When YPt (P63/mmc, no. 194) is calculated with GGA-PBEsol, the volume is 23 Å³ per atom. We ran HSEsol on AgAl23Sn12Te12 (P1, no. 1) and found that its volume is 29 Å³ per atom. We ran r2SCAN meta-GGA on ZnSiTeO6 (P42nm) and found that its volume is 10 Å³ per atom. We ran r2SCAN+D4 on Pt3Te (R-3, no. 148) and found that its volume is 20 Å³ per atom. When Na2TeO4 (Pbcn, no. 60) is calculated with r2SCAN meta-GGA, the volume is 13 Å³ per atom. In the lab, it shows a volume of 13.22 Å³/atom (diffraction). When IrAlSi (Pbca, no. 61) is calculated with r2SCAN meta-GGA, the volume is 15 Å³ per atom. We ran r2SCAN+rVV10 on Cs6GaAl3As2Se6 (P21) and found that its volume is 34 Å³ per atom. When Ag4Bi7As8 (P21/m, no. 11) is calculated with r2SCAN+rVV10, the volume is 25 Å³ per atom.